Within HSE03, tetragonal YbAu2Si2(100) (space group I4/mmm) (4.3 Å thick film) is found to have a computed VBM–CBM gap of 0.0 eV. Within HSE06, TiNbMo (space group P3m1) is found to have a computed VBM–CBM gap of 0.0 eV. Within AM05, the (001) surface of RhPSe (space group P213) (11.6 Å film) (remark: doubtful: the gap is so narrow that the bands may be crossed or inverted) is found to have a computed VBM–CBM gap of 0.1 eV. Within MS-PBEl, a (11-20) film of calcium digermanide (~10 Å thick, outermost Ca replaced by Ba) is found to have a computed VBM–CBM gap of 0.0 eV. Within HISS, tetragonal Y5NiAu4(101) (space group P4/mmm) (10.3 Å thick film) is found to have a computed VBM–CBM gap of 0.0 eV. Within HISS, tetragonal Zr4TaC4(100) (space group I4/m) (10.9 Å thick film) is found to have a computed VBM–CBM gap of 0.0 eV. Within r2SCAN+SOC, the (110) surface of Y5Pd4Ga (space group P4/mmm) (9.8 Å film) is found to have a computed VBM–CBM gap of 0.0 eV. Within HSE06, monoclinic MgSn5Te6(010) (space group C2/m) (13.2 Å thick film) is found to have a computed VBM–CBM gap of 0.9 eV. Within PBEsol, monoclinic BaAgAlGaSn (space group C2) is found to have a computed VBM–CBM gap of 0.0 eV. RbPt2Se3 (space group R-3m) was studied in HSE06, where its computed VBM–CBM gap equals 1.8 eV. Within r2SCAN, D022 TaAl3 (space group I4/mmm) is found to have a computed VBM–CBM gap of 0.0 eV. Experimentally, TaAl3 (I4/mmm) has a band gap of 0 eV (metallic, no gap). monoclinic rubidium dibromoiodide (space group C2/m) was studied in r2SCAN, where its computed VBM–CBM gap equals 2.0 eV. fluorite-type AuGa2 was studied in r2SCAN, where its computed VBM–CBM gap equals 0.0 eV. Experiment gives it a band gap of 0 eV (CaF2 type, a metal, no gap). triclinic magnesium titanate(100) (space group P-1) (20.1 Å thick film) was studied in HISS, where its computed VBM–CBM gap equals 6.1 eV. As measured, bulk MgTiO3 (geikielite, R-3) has a band gap of 3.7 eV. Within HSE06, orthorhombic CuGe2P3(100) (space group Imm2) (7.6 Å thick film) is found to have a computed VBM–CBM gap of 0.4 eV. Experiment gives bulk CuGe2P3 (phase not stated) a band gap of 0.9 eV (298 K). monoclinic BaAgAsTe3(110) (space group P21/m) (11.6 Å thick film) was studied in HSE06, where its computed VBM–CBM gap equals 1.5 eV. ilmenite zinc metastannate(0001) (4.7 Å thick film) was studied in HSE06@PBE, where its computed VBM–CBM gap equals 4.2 eV. Experiment gives bulk ZnSnO3 (R-3) an optical gap of 3.7 eV (at an unstated temperature, by optical absorption). Within HSE06, hexagonal Co6HfGe4 (space group P-6m2) is found to have a computed VBM–CBM gap of 0.0 eV. rhombohedral BaCuZn2(11-20) (space group R-3m) (8.5 Å thick film) was studied in r2SCAN+SOC, where its computed VBM–CBM gap equals 0.0 eV. Within HSE06, orthorhombic Pb2CdTe3(001) (space group Immm) (6.6 Å thick film) is found to have a computed VBM–CBM gap of 0.3 eV. orthorhombic SrLa5In6(100) (space group Immm) (8.3 Å thick film) was studied in HSE06, where its computed VBM–CBM gap equals 0.0 eV. monoclinic Y4CTe2 (space group C2/m) was studied in BEEF-vdW, where its computed VBM–CBM gap equals 0.0 eV. monoclinic TaNbSnO6 (space group Cm) was studied in r2SCAN (remark: doubtful: two programs disagree under PBEsol), where its computed VBM–CBM gap equals 2.3 eV. Mn2GeBr6 (space group C2/m) was studied in HSE06, where its computed VBM–CBM gap equals 3.6 eV. tetragonal Ta3Mo2Fe(110) (space group P4/mmm) (8.9 Å thick film) was studied in HISS, where its computed VBM–CBM gap equals 0.0 eV. hexagonal PdSn(10-10) (space group P63/mmc) (14.1 Å thick film) was studied in HISS, where its computed VBM–CBM gap equals 0.0 eV. In experiments on bulk PdSn (B31, Pnma), the band gap is 0 eV (a metal, no gap). hexagonal YZrB4(11-20) (space group P6/mmm) (4.8 Å thick film) was studied in SG4, where its computed VBM–CBM gap equals 0.0 eV. Within r2SCAN, In2Al2BAs3P2 (space group Cm) is found to have a computed VBM–CBM gap of 0.5 eV. Within PBEsol, tetragonal ScPt2Zn (space group I-4m2) is found to have a computed VBM–CBM gap of 0.0 eV. rhombohedral BaSrPtGe(11-20) (space group R3m) (8.8 Å thick film) was studied in HSE06, where its computed VBM–CBM gap equals 0.0 eV. Within r2SCAN+SOC, tetragonal PdAl4Si(110) (space group I41/amd) (6.3 Å thick film) is found to have a computed VBM–CBM gap of 0.0 eV. The (100) surface of TaRh (space group Pmma) (20.4 Å film) was studied in WC, where its computed VBM–CBM gap equals 0.0 eV. Measurements on bulk TaRh (phase not stated) find a band gap of 0 eV (a metal, no gap).